compound & symmetry & case & functional & remark & result & observed \\
\hline
orthorhombic FeMnPt & #42 & - & WC & - & density of states within about 0.4 eV of the Fermi level 1.158 states/eV per atom; largest spin moment on one atom 2.442 μB & - \\
orthorhombic tantala & #25 & - & revTPSS & doubtful: it includes the strain energy of another functional's geometry & formation energy -2.70 eV per atom & Ta2O5 (β): formation enthalpy -489 kcal/mol (powder, 298.15 K, combustion bomb calorimetry) \\
orthorhombic Ge2Si2WZr & #38 & - & GGA-PBE & - & formation energy -0.22 eV per atom & - \\
trigonal AsBGaSb & #156 & - & SevenNet-l3i5 (machine-learned potential) & - & lowest optical phonon at the zone centre (negative if imaginary) 57.15 cm⁻¹ & - \\
monoclinic sodium ferrite & #12 & +2% biaxial strain parallel to (001) & PBEsol+U & - & magnetic moment 0.00 μB per atom & unstrained NaFeO2 (R-3m): saturation moment per atom 1.25 μB (in a saturating field, pulsed-field magnetization to 25 T) \\
Sc2Fe3Ga & P63/mmc & - & PET-OMat-S (machine-learned potential) & - & volume 14.8 Å³ per atom & - \\
HfPtS4 & P2/m & +0.8% biaxial strain in the (100) plane & PBE+D3(BJ) & - & lattice constant a 5.595 Å; lattice constant b 3.618 Å; lattice constant c 5.909 Å; density 6.971 g/cm³; mean distance to the nearest neighbour 2.445 Å; shortest distance from Pt to its first shell of neighbours 2.419 Å & - \\
orthorhombic Al5AsP4 & #44 & uniaxial ε_[100] = -3%, ε_⊥ = 0 & HSE06@PBE & - & computed band gap 1.82 eV & - \\